First-principles data

Q: What does DD-PBE0 give for a neutral zinc antisite on the cadmium site in MgCdZn4S6 in R3m (48-atom cell)?
A: The calculated widest gap near the Fermi level is 3.227 eV and the calculated gap between filled and empty levels is 3.227 eV.

Task: estimate the hybrid DFT (HSE06) result for a lead dopant on an indium site in indium monosulfide (InS) in Pnnm (1 in 16).
Answer: calculated widest gap near the Fermi level 0.894 eV and calculated gap between filled and empty levels 0.000 eV
When undoped InS (Pnnm) is measured, the band gap is 1.9 eV (single crystal, 300 K, optical measurements).

Task: estimate the hybrid DFT (HSE06) result for a nitrogen dopant on a phosphorus site in chalcopyrite cadmium tin phosphide in I-42d (1 in 16).
Answer: calculated widest gap near the Fermi level 0.898 eV and calculated gap between filled and empty levels 0.898 eV
Measurements on undoped CdSnP2 (I-42d) find a band gap of 1.2 eV.

Task: estimate the HSE06+D3(BJ) result for Sn2Ge2SSe7 in P3m1.
Answer: calculated widest gap near the Fermi level 0.528 eV and calculated gap between filled and empty levels 0.528 eV

Q: What does rVV10 give for a titanium dopant on a zirconium site in zirconium trisulfide (ZrS3) in P21/m (1 in 8)?
A: The calculated widest gap near the Fermi level is 1.025 eV and the calculated gap between filled and empty levels is 1.025 eV.
As measured, undoped ZrS3 (P21/m) has a band gap of 2.0 eV (roughly, at an unstated temperature).

Task: estimate the DD-RSH-CAM result for a tellurium dopant on a sulfur site (next to 2 S) in KTlS3 in Cc (1 in 18).
Answer: calculated widest gap near the Fermi level 1.766 eV and calculated gap between filled and empty levels 1.766 eV

Q: What does WC give for Hf2S3Se in Pm?
A: The calculated widest gap near the Fermi level is 0.747 eV and the calculated gap between filled and empty levels is 0.747 eV.

Q: What does r²SCAN+D3(BJ) give for Sc substituting for Ge in half-Heusler TiPtGe in F-43m (1 in 8)?
A: The calculated widest gap near the Fermi level is 0.467 eV and the calculated gap between filled and empty levels is 0.000 eV.

Task: estimate the HISS result for a sulfur dopant on an oxygen site (site 1 of 2) in CaZn2TeO6 in R3 (1 in 24).
Answer: calculated widest gap near the Fermi level 4.187 eV and calculated gap between filled and empty levels 4.187 eV

Task: estimate the HSE06+D3(BJ) result for SbBrCl3 in P1 (remark: doubtful).
Answer: calculated widest gap near the Fermi level 2.394 eV

Task: estimate the HISS result for CdZnO2 in I-42d.
Answer: calculated widest gap near the Fermi level 2.279 eV and calculated gap between filled and empty levels 2.279 eV

Q: What does DD-PBE0 give for a neutral sulfur vacancy (next to 1 Hg and 3 Zn) in HgZn4S5 in I-4 (30-atom cell)?
A: The calculated widest gap near the Fermi level is 3.122 eV and the calculated gap between filled and empty levels is 3.122 eV.